At the DFT (r2SCAN) level, L10 CuNi shows a lowest optical phonon at the zone centre (negative if imaginary) of 197.8 cm⁻¹.
At the DFT-PBE level, A15 AlMo₃ shows a density of states within about 0.2 eV of the Fermi level of 0.463 states/eV per atom.
At the PET-MAD-S 1.6 (machine-learned potential) level, AlAuRu₃B₇ (space group No. 6) (-1% (001) biaxial strain) shows a volume of 10.4 Å³ per atom.
According to PBE0@PBE, Al₄AsSb₃ (space group No. 121) (-1.2% (001) biaxial strain) has a theoretical smallest direct gap of 2.267 eV.
At the PBE+D3(BJ) level, bismoclite (bismuth(III) oxychloride) (uniaxial [001] strain of +1%) shows a mean transverse strain of -0.173 %.
At the PET-MAD-S 1.6 (machine-learned potential) level, Al₂GaScN₄ (space group No. 6) (+1.6% (001) biaxial strain) shows an energy relative to the unstrained cell of 5.887 meV/atom and a mean in-plane stress, positive in tension of 5.021 GPa.
According to PET-OMAD-S (machine-learned potential), Al₃GaSc₄N₈ (space group No. 6) (uniaxial [100] strain of +2%) has a volume of 10.1 Å³ per atom.
According to DFT-PBEsol, ZnGeN₂ (zinc germanium dinitride) (space group No. 160) (P = 5 GPa) has a lattice constant a of 3.153 Å, a lattice constant c of 15.61 Å, a density of 6.155 g/cm³, a mean distance to the nearest neighbour of 1.858 Å, a longest distance from N to its first shell of neighbours of 2.049 Å and a change in volume of -2.820 %.
According to DFT-PBE, Ca₂SrF₆ (space group No. 139) has a static permittivity of 8.8.
According to DFT (LDA), Ta (space group Im-3m) has a volume of 17.1 Å³ per atom. Experimentally, it has a volume of 18.01 Å³/atom (diffraction).
At the DFT-PBEsol level, FeCr₅Se₃Te₃ (space group No. 156) (-0.5% (0001) biaxial strain) shows a net moment of 1.47 μB per atom.
According to RPBE, Bi₂TlIn (space group No. 156) has a density of states within about 0.2 eV of the Fermi level of 0.078 states/eV per atom.
According to DFT-PBE, PtFe₇ (space group No. 229) has a net moment of 2.24 μB per atom.
According to HSE03, a sheet of Bi2SSeTe (-0.75% biaxial strain in its plane) (remark: doubtful) has an electron affinity of 4.45 eV.
At the DFT-PBEsol level, Pb₂W (space group No. 180) shows a density of 15.29 g/cm³, a mean distance to the nearest neighbour of 2.958 Å, a lattice constant a of 5.458 Å, a lattice constant c of 7.553 Å and a mean distance from the Pb site to its 10 nearest neighbours of 3.082 Å.
At the DFT-PBE level, Cs₂O (dicesium oxide) (space group No. 166) (uniaxial [11̄00] strain of -3%) (remark: doubtful) shows a mean electronic relative permittivity of 4.648 and a long-wavelength refractive index (mean over directions) of 2.156.